Computed values

formula  space group  system  functional  remark  result  observed
ZnMgO₂  R3̄m  (112̄0) slab, 6.1 Å film  DFT (PBE)  -  average nearest-neighbor distance 2.010 angstrom; slab thickness between the outermost nuclei 4.547 angstrom; minimum nearest-neighbour distance 1.986 angstrom  -
boron nitride  P6̄m2  2D form, 1 layer  DFT (LDA)  -  cleavage energy 0.16 J m-2  -
SrZrBi2  R-3m  (11-20) surface, 8.6 Å film  optB88-vdW  -  E_vac − E_VBM 3.89 eV  -
metallic lithium  Fm3̄m  -  DFT (PBEsol)  -  density of states within about 0.4 eV of the Fermi energy 0.494 states/eV per atom; isotropically averaged Drude plasma energy 6.652 eV; orientationally averaged ρλ figure of merit 9.330 10⁻¹⁶ Ω m²  Li (Im-3m): plasma energy 6.4 eV (Drude fit to optical data)
Al₄SbAs₃  P4̄3m  -  revPBE  -  electron effective mass m* 0.14 mₑ  -
CsW2O6  Fd-3m  -  PET-OMAD-S (machine-learned potential)  -  cell volume per atom 15.4 A^3/atom  -
Al₃Ga₂As₅  Cm  (112̄0) slab, 6.0 Å film  DFT (PBEsol)  -  E_vac − E_VBM 5.23 eV  -
Sn₂S₃Se  Cm  2D form, 1 layer  DFT (LDA)  doubtful  electron affinity 5.67 eV  -